DFT results

compound, space group, system, functional, result, experimental value
perovskite KMgF3, Pm-3m, -, revPBE, static permittivity 7.8, "static permittivity 5.39 (single crystal, infrared reflectivity at room temperature)"
Ca4LaO(BO3)3, No. 8, -, DFT (PBEsol), isotropic shear modulus 39.2 GPa; isotropic Young's modulus 104 GPa; isotropic Poisson's ratio 0.327; elastic constant C11 154 GPa; elastic constant C12 67.2 GPa; elastic constant C13 82.7 GPa, -
CsSc(SeO3)2, No. 62, -, vdW-DF-cx, energy of formation -1.83 eV/atom, -
B1 KF, -, -, HSE06+D3, energy of formation -2.92 eV/atom, formation enthalpy -567.3 kJ/mol (298 K)
Sc2Co, No. 140, -, vdW-DF2, lattice constant a 6.344 Å; lattice constant c 5.760 Å, "a = 6.375, c = 5.616 Å (CuAl2 type)"
Zr2Co, No. 140, -, r2SCAN meta-GGA, energy of formation -0.16 eV/atom, "formation enthalpy -79.19 kJ/mol (298 K, direct synthesis calorimetry)"
Hf2Au, I4/mmm, -, RPBE, lattice constant a 3.273 Å; lattice constant c 11.843 Å, "a = 3.231, c = 11.606 Å (diffraction)"
hexagonal CrH, -, -, HSEsol, lattice constant a 2.887 Å; lattice constant c 4.662 Å, "a = 2.719, c = 4.433 Å (powder, 8 K, neutron diffraction)"
CaI2, No. 164, at the r2SCAN+rVV10 geometry, LC-ωPBE, computed band gap 9.44 eV, band gap 6.0 eV
C40 VSi2, -, -, DFT (PBEsol), lattice constant a 4.523 Å; lattice constant c 6.319 Å, "a = 4.571, c = 6.372 Å"
PbBiO2Cl, Cmcm, on the r2SCAN structure, QSGW, computed band gap 4.34 eV, "optical gap 2.45 eV (at an unstated temperature, by diffuse reflectance, on a powder)"
BaTi5O11, No. 14, -, r2SCAN+D4, energy of formation -3.42 eV/atom, -
NaBaP3O9, No. 19, -, DFT (PBE), lattice constant a 5.900 Å; lattice constant b 11.272 Å, "a = 5.785, b = 11.055, c = 12.278 Å (diffraction, on the paper's own axes)"
rutile NiF2, No. 136, -, HSE06 hybrid DFT, computed band gap 5.97 eV, band gap 9.0 eV
Cd4As2I3, No. 205, -, vdW-DF3-opt2, lattice constant a 13.061 Å, "a = 12.993 Å (single crystal, X-ray diffraction)"
rhodochrosite (MnCO3), -, -, MS2, energy of formation -1.52 eV/atom, "formation enthalpy -210.84 kcal/mol, or -1.8286 eV/atom"
calciotantite (CaTa4O11), -, -, BLYP, lattice constant a 6.338 Å; lattice constant c 12.434 Å, "a = 6.213, c = 12.265 Å (diffraction)"
L21 Ni2MnSn, -, -, DFT-LDA, net moment 0.94 μB/atom, saturation moment per atom 1.01 μB (L21)
BaGa2Ge2O8, No. 14, -, r2SCAN+D3, lattice constant a 8.796 Å; lattice constant b 9.919 Å; lattice constant c 9.282 Å; cell angle β 90.28 degrees, -
RbSn2Br5, I4/mcm, -, PBE+D3, computed least direct gap 2.53 eV, "optical gap 3.2 eV (powder, optical spectroscopy)"
orthorhombic LiInS2, -, -, HSE06 hybrid DFT, lattice constant a 6.933 Å; lattice constant b 8.094 Å; lattice constant c 6.524 Å, "a = 6.874, b = 8.033, c = 6.462 Å (orthorhombic wurtzite-type (beta-NaFeO2 type), Pna21 setting, X-ray diffraction, on the paper's own axes)"
YB6, No. 221, -, BEEF-vdW, elastic constant C33 455 GPa; elastic constant C44 31.1 GPa; elastic constant C66 31.1 GPa, -
Cr3Si, No. 223, -, revTPSS, energy of formation -0.39 eV/atom, formation enthalpy -138 kJ/mol (298 K)
rock-salt SrSe, -, -, r2SCAN+D3, volume 30.3 Å³/atom, volume 30.23 Å³/atom (diffraction)